Sc2Ni12P7 (P-6); r2SCAN; V/N 11.7 Å³ per atom; vs experimental value: volume 12.20 Å³/atom (295 K, diffraction)